Q: What does CHGNet 0.3.0 (machine-learned potential) give for ZrHfCN [Cm] (+2% biaxial strain in the (010) plane)?
A: The strain energy per atom is 9.343 meV per atom and the direction-averaged in-plane stress σ_ip (positive for tension) is 5.985 GPa.

Task: estimate the PBE result for CdTe (under 1 GPa pressure).
Answer: calculated minimum direct band gap 0.689 eV
In the lab, CdTe (F-43m) at ambient pressure shows a band gap of 1.56 eV (0 K).

Q: What does HSE06 give for BaMnS3 [P63/mmc]?
A: The max. atomic spin moment m_s is 3.291 μ_B.

Task: estimate the optB88-vdW result for In2GaAs2Sb [P-3m1, No. 164] (ε_biax = -2.4% in the (0001) plane) (remark: doubtful).
Answer: density of states within about 0.2 eV of the Fermi energy 0.463 states/eV per atom

Q: What does PBEsol give for Li2BiNbO6 [R3] (+1.5% uniaxial strain along [0001])?
A: The cell length a is 5.199 Å, the lattice constant c is 14.22 Å, the crystallographic density D_x is 6.164 g cm⁻³, the average nearest-neighbor distance ⟨d_NN⟩ is 1.971 Å, the shortest center-to-vertex distance in the O coordination polyhedron is 1.928 Å and the longest O–neighbour distance in the first coordination sphere is 2.354 Å.

Q: What does r²SCAN+rVV10 give for cubic SrTiO3 (uniaxially strained by +1% along [110]) (remark: without LO-TO splitting)?
A: The highest Γ-point phonon frequency is 543 cm⁻¹.
In the lab, unstrained SrTiO3 (cubic perovskite, Pm-3m) shows a highest zone-centre phonon of 546 cm⁻¹ (earlier experimental reports).

Q: What does PET-OMAD-S (machine-learned potential) give for GeBiSbS4 [I-4m2, No. 119]?
A: The lowest zone-center optical phonon frequency (negative if imaginary) is -134.3 cm⁻¹.

Task: estimate the PBE+D3(BJ) result for SnPtS2Se2 [Pm, No. 6] (uniaxially strained by -1.2% along [010]).
Answer: longest S–neighbour distance in the first coordination sphere 2.599 Å and mean ε_trans 0.521 %

Q: What does PBE give for V7Fe3B8 [P6/mmm]?
A: The magnetic moment is 0.10 μB/atom.

Q: What does HSE06@PBE give for YInN2 [P4/nmm, No. 129] (ε_biax = -0.75% in the (001) plane)?
A: The calculated minimum direct band gap is 1.809 eV.

Q: What does MACE-MPA-0 (machine-learned potential) give for spinel Co3S4 (uniaxially strained by -1.5% along [001])?
A: The strain energy per atom is 1.596 meV per atom and the applied uniaxial stress (σ > 0 for tension) is -2.360 GPa.

Q: What does HSE06@PBE give for ordered BaS0.5Te0.5 [R-3m, No. 166] (ε_biax = -0.75% in the (0001) plane)?
A: The calculated electronic band gap is 2.25 eV.

Q: What does MACE-MPA-0 (machine-learned potential) give for Mn6TeSe5 [R32, No. 155] (remark: without LO-TO splitting)?
A: The highest Γ-point phonon frequency is 171 cm⁻¹.

Q: What does AM05 give for La2FeTiO6 [P4/mmm] (at 3 GPa)?
A: The magnetic moment is 0.33 μB/atom.

Q: What does AM05 give for FeAs [P6_3/mmc, No. 194] (from an initial WZ structure) (remark: not the ground state)?
A: The density of states within about 0.2 eV of the Fermi energy is 1.363 states/eV per atom, the avg. Fermi velocity v_F is 2.293 10⁵ m/s, the degree of spin polarisation around E_F is -49.43 % and the max. atomic spin moment m_s is 1.635 μ_B.
Experimentally, FeAs (MnP type, Pnma) has an ordered moment of 0.5 μB (for Fe, double-helical spin order).

Task: estimate the PBE result for cubic KNbO3 (uniaxially strained by -1.6% along [111]).
Answer: strain energy per atom 2.602 meV per atom and applied uniaxial stress (σ > 0 for tension) -3.897 GPa

Q: What does PBE+D3 give for Sb2Se2Te [R-3m, No. 166] (ε_biax = +1% in the (0001) plane)?
A: The strain energy per atom is 1.429 meV per atom and the direction-averaged in-plane stress σ_ip (positive for tension) is 0.783 GPa.

Q: What does LDA give for Se [Pmma] (remark: doubtful)?
A: The avg. Fermi velocity v_F is 11.82 10⁵ m/s.

Q: What does HSE06@PBE give for InGaP2 [P3m1] (+1.6% biaxial strain in the (0001) plane)?
A: The calculated minimum direct band gap is 1.012 eV.
In the lab, unstrained Ga0.5In0.5P (alloy, F-43m) shows a band gap of 1.9 eV (298 K, direct, random alloy (disordered Ga/In)).

Q: What does BLYP give for ordered RuGe0.25Si0.75 [R3, No. 146]?
A: The volume per atom is 14.7 Å³ per atom.

Task: estimate the PBE result for ordered Zr0.5Ti0.5Si2 [Pmmn, No. 59] ((010) plane strained biaxially by +3%, remaining dimensions unchanged).
Answer: calculated electronic band gap 0.00 eV

Task: estimate the PBE result for Li3TlTe3 [Pm-3m] (-0.5% biaxial strain in the (111) plane).
Answer: cell length a 6.019 Å, crystallographic density D_x 4.631 g cm⁻³, average nearest-neighbor distance ⟨d_NN⟩ 3.009 Å, shortest center-to-vertex distance in the Tl coordination polyhedron 3.009 Å, longest Tl–neighbour distance in the first coordination sphere 3.009 Å and strain along the (111) plane normal 0.669 %

Task: estimate the PBE result for a sheet of SnSe (-2% biaxial strain in its plane) (remark: doubtful).
Answer: longest Se–neighbour distance in the first coordination sphere 3.115 Å

Task: estimate the PBEsol result for Ag3AuCu2Sn2 [Amm2, No. 38] (under 10 GPa pressure).
Answer: cell length a 4.508 Å, cell length b 5.743 Å, lattice constant c 9.702 Å, crystallographic density D_x 11.70 g cm⁻³, average nearest-neighbor distance ⟨d_NN⟩ 2.734 Å and shortest center-to-vertex distance in the Ag coordination polyhedron 2.735 Å

Q: What does PET-OMat-S (machine-learned potential) give for CaCu5-type YCo5 (ε_biax = +2.25% in the (0001) plane)?
A: The volume per atom is 14.1 Å³ per atom.
In the lab, unstrained YCo5 (P6/mmm) shows a volume of 14.06 Å³/atom (diffraction).

Task: estimate the PBE+D3 result for zinc-blende InP [F-43m] (+1% biaxial strain in the (001) plane).
Answer: strain energy per atom 1.324 meV per atom and direction-averaged in-plane stress σ_ip (positive for tension) 0.805 GPa

Q: What does revTPSS give for rutile-type TaO2 (remark: doubtful: it includes the strain energy of another functional's geometry)?
A: The formation enthalpy is -2.51 eV/atom.

Task: estimate the LDA result for a 2D sheet of Mg2H2O3 (ε_biax = +3% in plane).
Answer: strain energy per atom 11.88 meV per atom and avg. in-plane σ_2D (tension > 0) 5.237 N/m

Q: What does PET-OMat-S (machine-learned potential) give for Fe2Tl [Cmmm] (remark: not the ground state)?
A: The volume per atom is 15.7 Å³ per atom.

Task: estimate the r2SCAN result for MgZnSi2As4 [I-4] (-3.6% uniaxial strain along [110], other dimensions held).
Answer: average nearest-neighbor distance ⟨d_NN⟩ 2.371 Å, shortest center-to-vertex distance in the Si coordination polyhedron 2.332 Å and longest Si–neighbour distance in the first coordination sphere 2.355 Å

Task: estimate the PBE result for TaVO5 [P2_1/m, No. 11] (applied [010]–[001] shear of +1.12%) (remark: doubtful).
Answer: electron band mass 2.53 m₀

Q: What does PBEsol give for cubic pyrochlore Cd2Re2O7?
A: The cell length a is 10.27 Å, the crystallographic density D_x is 8.707 g cm⁻³ and the average nearest-neighbor distance ⟨d_NN⟩ is 2.014 Å.
Measurements on it find a = 10.226 Å (Ca2Nb2O7 type, 298 K) and a density of 8.82 g/cm³ (pyrochlore, single crystal, pycnometry).